r2SCAN+rVV10 run on NbCd7Sn8Sb8As8 (P1) finished: mean atomic volume = 31 A^3/atom
r2SCAN+rVV10 run on Zr6Ru7Al16 intermetallic (Fm-3m, #225) finished: mean atomic volume = 16 A^3/atom
DFT (r2SCAN) run on tetragonal Cu2CdGeSe4 finished: mean atomic volume = 23 A^3/atom
r2SCAN+rVV10 run on strontium selenide Sr4Se3 (R-3m, #166) finished: mean atomic volume = 34 A^3/atom
DFT (r2SCAN) run on Ti2FeRu2Rh3B2 (Pbam, #55) finished: mean atomic volume = 12 A^3/atom
DFT (r2SCAN) run on Rb2AlF5 (P4/mmm) finished: mean atomic volume = 18 A^3/atom
r2SCAN0 run on Ca23CdZr4O32 (Cmmm) finished: mean atomic volume = 14 A^3/atom
HSE06+D3 run on CdI2-type SiS2 (P-3m1) finished: mean atomic volume = 17 A^3/atom; vs lab value: SiS2 (I-42d): volume 21.34 Å³/atom (diffraction)
DFT (r2SCAN) run on K3Ta(O2)4 (I-42m, #121) finished: mean atomic volume = 15 A^3/atom
r2SCAN+U run on Co7SnB16O32 (C2, #5) finished: mean atomic volume = 8 A^3/atom
DFT (r2SCAN) run on hafnium zirconium nitride HfZr2N3 (P-3m1, #164) finished: mean atomic volume = 12 A^3/atom
DFT (r2SCAN) run on tetragonal V2O(PO4) finished: mean atomic volume = 11 A^3/atom